DFT results

compound, space group, system, method, remark, result, lab value
CoFeB₂, "Amm2, orthorhombic", "+3% biaxial strain in (100), no Poisson relaxation", GGA-PBEsol, -, mean distance to the nearest neighbour 1.994 Å; shortest distance from Co to its first shell of neighbours 2.133 Å; longest distance from Co to its first shell of neighbours 2.180 Å, -
ordered InHf₀.₅Zr₀.₅F₅, "Cm, monoclinic", -, r²SCAN, doubtful: it includes the strain energy of another functional's geometry, formation energy -3.38 eV per atom, -
RhV₇, "I4/mmm, tetragonal", -, r²SCAN, -, density of states within about 0.2 eV of the Fermi level 0.863 states/eV per atom, -
In₃RbI₄, "Cmmm, orthorhombic", -, GGA-PBEsol, without LO-TO splitting, highest zone-center phonon frequency 88 cm⁻¹, -
Hf3Sn, Pm-3m, -, LDA+U, -, volume 20.3 Å³ per atom, -
ZnFe₃, "I4/mmm, tetragonal", -, MACE-MPA-0 (machine-learned potential), doubtful: it relaxed to a cell whose proportions differ from the given one's by over 8%, formation energy 0.05 eV per atom, -
C₆H₁₆ClIN₂Zn, "C2/c, monoclinic", pressurized to 1 GPa, HSEsol, -, calculated smallest direct gap 5.903 eV, -
Cu₃Au₄, "I4/mmm, tetragonal", -, r²SCAN, without LO-TO splitting, highest zone-center phonon frequency 210 cm⁻¹, -
Ag₆Au₂Sb, "Immm, orthorhombic", -, GGA-PBEsol, -, bulk modulus 118 GPa, -
HfCl4, P2/c, +2% biaxial strain in the (001) plane, rev-vdW-DF2, -, volume 27.9 Å³ per atom, unstrained HfCl4 (P2/c): volume 27.35 Å³/atom (diffraction)
Mg₂GeO₄ (magnesium orthogermanate), "Cmc2₁, orthorhombic", -, HSE06+BSE, -, refractive index at 589 nm with excitons 1.904, "Mg2GeO4 (Fd-3m): refractive index 1.769 (powder, at 589 nm, grain immersion in white light)"
Ga₂HgAu, "Cmcm, orthorhombic", -, TM, -, density of states within about 0.2 eV of the Fermi level 0.354 states/eV per atom, -
Ge2Si11C, Imm2, at 3 GPa, GGA-PBEsol, -, density of states within about 0.4 eV of the Fermi level 0.081 states/eV per atom, -
PtCo₂FeN, "P4/mmm, tetragonal", pressurized to 12 GPa, rMS-RPBEl, -, density of states within about 0.2 eV of the Fermi level 0.500 states/eV per atom; spin polarisation near the Fermi level -53.11 %; largest spin moment on one atom 2.740 μB, -
ZnRu₃Zr₈, "P4/mmm, tetragonal", -, HSE, -, lowest optical phonon at the zone centre (negative if imaginary) 45.90 cm⁻¹, -
10H-zinc sulfide, -, shear strain of +1.5% between the [11-20] and [1-100] directions, r²SCAN, -, calculated band gap 2.70 eV, "unstrained ZnS (β, zincblende, F-43m): band gap 3.84 eV"